First-principles data

monoclinic Fe$_2$IrAu (C2/m) by r2SCAN meta-GGA => volume per atom 14 A^3/atom
tetragonal Au$_2$MgZn (P4/mmm) by r2SCAN meta-GGA => ΔH$_f$ -0.4 eV per atom
orthorhombic Sr$_3$PdAs$_4$ (Immm), under biaxial strain of -1.2% in the (001) plane by SOGGA => volume per atom 26 A^3/atom
triclinic MgBeCu$_2$F$_8$ (P$\bar{1}$) by HISS => magnetic moment per atom 0.2 μB/atom
trigonal zinc iodide (P$\bar{3}$m1), in the ZnAt$_2$ lattice by DFT-LDA => frequency of the lowest Γ-point optical mode (negative values denote imaginary frequencies) 50.57 cm^-1
monoclinic strontium peroxide (C2/c), P = 10 GPa by DFT (PBEsol) => volume per atom 13 A^3/atom; vs measured: SrO2 (I4/mmm) at ambient pressure: volume = 13.76 Å³/atom (diffraction)
tetragonal B$_2$PAs (P$\bar{4}$m2), under biaxial strain of +0.75% in the (100) plane by DFT (PBEsol) => strain-induced change in total energy 1.726 meV atom⁻¹, mean in-plane stress σ$_∥$ (positive = tensile) 2.913 GPa
tetragonal Al$_2$TeSe$_4$ (I4/m), under biaxial strain of +2% in the (001) plane by DFT-LDA => volume per atom 25 A^3/atom
monoclinic WMoSiGe$_3$ (Cm) by HSEsol => bulk modulus B 214 GPa
tetragonal titanium orthosilicate (I4$_1$/a) by HSE06 hybrid DFT => frequency of the lowest Γ-point optical mode (negative values denote imaginary frequencies) 220.8 cm^-1
trigonal Pt$_2$ZnGa$_2$ (P$\bar{3}$m1) by HSE06 hybrid DFT => bulk modulus B 149 GPa
MgTiRuIr (F-43m), -1% biaxial strain in the (111) plane by PET-MAD-S 1.6 (machine-learned potential) => strain-induced change in total energy 2.762 meV atom⁻¹, mean in-plane stress σ$_∥$ (positive = tensile) -3.087 GPa